First-principles data

Compound & Space group & Case & Functional & Remark & Result & measured \\
\hline
(11-20)-oriented Al2 Ga1 N1 P2 surface & P3m1, trigonal & d$_{slab}$ = 5.5 Å & HSE03 & - & electron affinity (EA) 4.53 eV & - \\
(10-10)-oriented N3 Sc2 Y1 surface & P-3m1, trigonal & d$_{slab}$ = 8.5 Å & PET-MAD-S 1.6 (machine-learned potential) & - & specific surface energy 3.13 J/m^2 & - \\
(0 0 1)-oriented N1 Ti1 surface & - & d$_{slab}$ = 16.8 Å & PBEsol & - & theoretical energy gap 0.00 eV & bulk N1 Ti1 (rock-salt (B1), Fm-3m): band gap 0 eV (a metal, no gap) \\
Mo1 N2 Nb1 & P-6m2, hexagonal & substitutional W on the Mo site (W$_\text{Mo}$), 1-in-9 replacement & MACE-MPA-0 (machine-learned potential) & - & substitutional energy 0.04 eV & - \\
ordered Ta$_{0.5}$Nb$_{0.5}$W$_{2.5}$Mo$_{0.5}$ & R3m, rhombohedral & neutral W vacancy (V$_\text{W}$) (next to 1 Mo, 1 Nb, 3 Ta and 9 W), simulation box of 32 atoms & optB88-vdW & - & density of states N(E) averaged over approximately E$_{F}$ ± 0.4 eV 0.565 states/eV per atom & - \\
(1 0 0)-oriented Ir1 O2 surface & P4$_{2}$/mnm, tetragonal & d$_{slab}$ = 9.1 Å & PET-OMat-S (machine-learned potential) & - & specific surface energy 1.80 J/m^2 & - \\
MgScSe2I & I-4m2 & (100) surface, 6.4 Å film & rev-vdW-DF2 & doubtful: the gap is so narrow that the bands may be crossed or inverted & theoretical minimum direct energy gap 0.087 eV & - \\
(11-20)-oriented Ba2 Si6 Sr1 surface & P-3m1, trigonal & d$_{slab}$ = 4.0 Å & PBEsol & doubtful & density of states N(E) averaged over approximately E$_{F}$ ± 0.2 eV 0.436 states/eV per atom & - \\
(10-11)-oriented ilmenite-type KSbO$_{3}$ surface & - & d$_{slab}$ = 18.2 Å & PBEsol & - & specific surface energy 0.66 J/m^2 & - \\
MoNi3 & Pmmn & - & PBE & - & mean atomic volume 11.9 Å³ per atom & volume 11.90 Å³/atom (diffraction) \\
Mo4 W3 & C2/m, monoclinic & - & EAM (force field) & - & B$_{0}$ 294 GPa & - \\
TaNbS4 & - & sheet & WC & - & density of states N(E) averaged over approximately E$_{F}$ ± 0.4 eV 0.487 states/eV per atom & - \\
Ge1 N4 Si2 & Pm, monoclinic & substitutional Se on the N site (Se$_\text{N}$) (site 4 of 8), 1-in-16 replacement & rVV10 & doubtful: it includes the strain energy of another functional's geometry & substitutional energy 5.48 eV & - \\
S1 Se5 Sn3 & R3, rhombohedral & isolated sheet, 2L & PET-MAD-S 1.6+D3(BJ) (machine-learned potential) & - & cleavage energy 0.31 J/m^2 & - \\
Ag2 Al2 Cu1 & Immm, orthorhombic & - & PBEsol & - & mean atomic volume 15.2 Å³ per atom & - \\
NbSiC2 & P63mc & - & PET-MAD-S 1.6 (machine-learned potential) & - & C$_{44}$ 61.49 GPa & - \\
ordered PbTe$_{0.25}$Se$_{0.75}$ & Pm-3m, cubic & - & PW91 & - & mixing energy relative to PbSe and PbTe in the Fm-3m structure 24.74 meV atom⁻¹ & - \\
ordered In$_{0.5}$Ga$_{0.5}$As$_{0.5}$Sb$_{0.5}$ & Pm, monoclinic & neutral Sb vacancy (V$_\text{Sb}$) (next to 1 Ga and 3 In), 32-site supercell, all Δμ = 0 relative to the elemental phases & PET-MAD-S 1.6 (machine-learned potential) & - & E$_{f}$ 1.65 eV & - \\
Al2InGa3Sb6 & P31m & Pb substituting for Ga, 1 in 9 & r2SCAN+rVV10 & doubtful & substitutional energy 1.05 eV & - \\
Bi2Te3-type In$_{2}$Te$_{3}$ & - & - & PBE & - & density of states N(E) averaged over approximately E$_{F}$ ± 0.2 eV 0.292 states/eV per atom & - \\
(11-20)-oriented rhombohedral GeTe surface & - & d$_{slab}$ = 8.5 Å & HSEsol & - & valence band maximum below the vacuum level 5.11 eV & - \\
Bi1 Sb1 Se1 Te2 & P2/m, monoclinic & - & r2SCAN+D3(BJ) & - & theoretical energy gap 0.31 eV & - \\
wurtzite BP & P63mc & Si substituting for P, 1 in 18 & PBE & - & substitutional energy 1.62 eV & - \\
(11-20)-oriented ordered InP$_{0.8}$As$_{0.2}$ surface & R3m, rhombohedral & d$_{slab}$ = 6.4 Å & AM05 & - & theoretical energy gap 0.70 eV & - \\
Hg4ZnS5 & R3m & (11-20) surface, 8.3 Å film & r2SCAN+D3(BJ) & - & valence band maximum below the vacuum level 5.95 eV & - \\
SnGe3 & P-3m1 & (10-10) surface, 14.4 Å film, hydrogen-capped & r²SCAN & - & surface formation energy with respect to the bulk and H$_{2}$ molecules 0.277 J/m^2 & - \\
Al1 As2 Ga10 In1 P10 & P1, triclinic & - & PBE & - & electron band mass 0.24 m0 & - \\
(11-20)-oriented ordered Sc$_{0.5}$Ga$_{0.5}$N surface & P3m1, trigonal & d$_{slab}$ = 8.4 Å & PW91 & - & valence band maximum below the vacuum level 4.43 eV & - \\
(1 0 0)-oriented Cu2 Ge2 La1 surface & I4/mmm, tetragonal & d$_{slab}$ = 6.3 Å & PBE & - & density of states N(E) averaged over approximately E$_{F}$ ± 0.2 eV 0.547 states/eV per atom & - \\
ilmenite-type ZnGeO3 & R-3 & neutral Zn-on-Ge antisite, 40-atom cell, from the pure elements & PBE & - & E$_{f}$ 4.11 eV & - \\
ordered Si$_{0.5}$Ge$_{0.5}$ & Pmma, orthorhombic & - & PBEsol & - & a-axis lattice constant 3.926 Å; b-axis length 3.935 Å; cell parameter along the c axis 5.551 Å & - \\
S1 Ti1 & - & (10-10)-oriented slab, about 8 Å thick, with tellurium in place of the outermost sulfur & PBE & - & mean nearest-neighbour (NN) spacing 2.460 Å; thickness between the outermost atoms 8.660 Å; nearest-neighbour separation between a substitutional atom and the host film 2.836 Å & - \\